Q: What does r2SCAN+D3(BJ)-ATM give for CuAg3O2 in R-3m?
A: The volume per atom is 16.4 A^3/atom.

Q: What does DFT (PBEsol) give for Mo3CrCN3 in Pm?
A: The volume per atom is 9.5 A^3/atom.

Task: estimate the DFT (PBE) result for Pd8In3Sb in P-6m2.
Answer: volume per atom 17.2 A^3/atom

Task: estimate the DFT (PBE) result for Ga5PAs2Sb2 in Cm.
Answer: volume per atom 25.5 A^3/atom

Task: estimate the MACE-MPA-0 (machine-learned potential) result for InAl2GaO6 in R3.
Answer: volume per atom 10.0 A^3/atom

Task: estimate the DFT (PBEsol) result for alpha-Sn in Fd-3m (+0.8% uniaxial strain along [001]).
Answer: volume per atom 34.8 A^3/atom
In experiments on unstrained Sn (Fd-3m), the volume is 34.19 Å³/atom (diffraction).

Task: estimate the MACE-MPA-0 (machine-learned potential) result for PbCdSe2 in P3m1.
Answer: volume per atom 35.0 A^3/atom

Q: What does DFT (PBEsol) give for zinc-blende BP (+1.5% equibiaxial strain in (001))?
A: The volume per atom is 11.8 A^3/atom.
Experiment gives unstrained BP (F-43m) a volume of 11.77 Å³/atom (diffraction).

Task: estimate the r2SCAN meta-GGA result for GaAlB2N4 in Pm.
Answer: volume per atom 8.4 A^3/atom

Task: estimate the MACE-MPA-0 (machine-learned potential) result for TaNbO5 in Pm (-1.5% uniaxial strain parallel to [001]).
Answer: volume per atom 14.3 A^3/atom

Q: What does DFT (PBEsol) give for Cs3Cu8Se6 in C2/m (+0.5% equibiaxial strain in (001))?
A: The volume per atom is 21.7 A^3/atom.
Measurements on unstrained Cs3Cu8Se6 (C2/m) find a volume of 22.98 Å³/atom (diffraction).

Task: estimate the DFT (PBE) result for monoclinic WO3 in P21/c (under 4 GPa pressure).
Answer: volume per atom 13.2 A^3/atom
Experiment gives WO3 (P21/c) at ambient pressure a volume of 13.22 Å³/atom (diffraction).

Q: What does AM05 give for ZrO2 in P42/nmc?
A: The volume per atom is 11.2 A^3/atom.
Experiment gives it a volume of 11.16 Å³/atom (diffraction).

Task: estimate the DFT (PBE) result for Sc2GaN3 in C2/m (-1% uniaxial strain parallel to [100]).
Answer: volume per atom 10.9 A^3/atom

Q: What does DFT (PBE) give for In2SbBi in P21/m (+1.6% biaxial strain in the (001) plane)?
A: The volume per atom is 31.6 A^3/atom.

Q: What does CHGNet 0.3.0 (machine-learned potential) give for baddeleyite-type TiO2 in P21/c?
A: The volume per atom is 10.2 A^3/atom.
When TiO2 (P21/c) is measured, the volume is 8.68 Å³/atom (diffraction).

Task: estimate the SevenNet-l3i5 (machine-learned potential) result for InAlO3 in R3c (+1% equibiaxial strain in (0001)).
Answer: volume per atom 10.7 A^3/atom

Task: estimate the DFT (PBEsol) result for Ti2CN in P-3m1.
Answer: volume per atom 9.7 A^3/atom

Q: What does DFT (PBE) give for SnC in P3m1?
A: The volume per atom is 16.4 A^3/atom.

Task: estimate the MACE-MPA-0 (machine-learned potential) result for Ge2STe in Cm (-2% equibiaxial strain in (100)).
Answer: volume per atom 24.6 A^3/atom

Task: estimate the r2SCAN meta-GGA result for ZnSn3 in P63/mmc.
Answer: volume per atom 24.3 A^3/atom

Task: estimate the DFT-LDA result for cubic SrZrO3 in Pm-3m.
Answer: volume per atom 13.8 A^3/atom
When SrZrO3 (Pnma) is measured, the volume is 13.79 Å³/atom (diffraction).

Q: What does DFT (PBEsol) give for MgZnTe2 in P-4m2?
A: The volume per atom is 30.5 A^3/atom.

Task: estimate the MACE-MPA-0 (machine-learned potential) result for Cu2TlTe2 in I4/mmm (under 1 GPa pressure).
Answer: volume per atom 24.8 A^3/atom